In the lab, NaI (Fm-3m) shows an electronic permittivity of 2.93. We ran r2SCAN meta-GGA on NaI in Fm-3m (on the r2SCAN+D4 structure) and found that its electronic permittivity is 3.18.
We ran r2SCAN meta-GGA on tetragonal spinel NbZnLiO4 (on the r2SCAN+rVV10 structure) and found that its electronic permittivity is 4.23.
When GaLiO2 (Pna21) is measured, the electronic permittivity is 2.9 (along b, spectroscopic ellipsometry). We ran r²SCAN0 on GaLiO2 in Pna21 and found that its electronic permittivity is 2.88.
When langasite-type TaGa3Sr3Si2O14 is calculated with PBE0, the electronic permittivity is 3.09.
Experimentally, PbSe (Fm-3m) has an electronic permittivity of 22.9 (298 K). We ran r2SCAN meta-GGA on clausthalite (PbSe) (on the r2SCAN+D4 structure) and found that its electronic permittivity is 17.4.
When Bi2ZnB2O7 in Pba2 is calculated with r2SCAN meta-GGA, the electronic permittivity is 4.28.
Experiment gives CdS (P63mc) an electronic permittivity of 5.23. We ran DFT-LDA on wurtzite CdS and found that its electronic permittivity is 6.43.
When orthorhombic AlSmO3 is calculated with r2SCAN meta-GGA, the electronic permittivity is 4.09.
In the lab, Bi2Te3 (R-3m) shows an electronic permittivity of 85 (in the basal plane). When rhombohedral Bi2Te3 in R-3m is calculated with RPBE (remark: it relaxed far from the starting structure), the electronic permittivity is 14.6.
When CdCl2-type NiI2 (on the r2SCAN+rVV10 structure) is calculated with HSE06 hybrid DFT (remark: on the structure from r²SCAN+rVV10), the electronic permittivity is 5.64.
We ran HSE06+D3 on WZnBa2O6 in Fm-3m and found that its electronic permittivity is 4.30.
When Cr2Ba3O8 in R-3m (on the r2SCAN+U structure) is calculated with HSE06 hybrid DFT (remark: on the structure from r²SCAN+U), the electronic permittivity is 3.72.
When 8H hexagonal perovskite Ta3Ba4LiO12 is calculated with r²SCANh, the electronic permittivity is 4.15.
When Ag2Mo2O7 in P-1 is calculated with revPBE+D3, the electronic permittivity is 5.87.
Experimentally, Sb2Te3 (R-3m) has an electronic permittivity of 51 (in the basal plane). We ran revPBE on α-Sb2Te3 (remark: it relaxed far from the starting structure) and found that its electronic permittivity is 18.0.
When spinel MoNa2O4 (on the r2SCAN+D4 structure) is calculated with r2SCAN meta-GGA, the electronic permittivity is 2.82.